According to r2SCAN+rVV10, cubic Cs2PdI6 (No. 225) has a volume of 40 Å³ per atom.

At the r2SCAN level, monoclinic Rb3Pr2SmO6 (No. 12) shows a volume of 19 Å³ per atom.

According to r2SCAN+rVV10, trigonal Y2Bi4S9 (No. 165) has a volume of 26 Å³ per atom.

In experiments on Gd5Si4 (Pnma), the volume is 23.73 Å³/atom (298 K, diffraction). According to r2SCAN, orthorhombic Gd5Si4 (No. 62) has a volume of 24 Å³ per atom.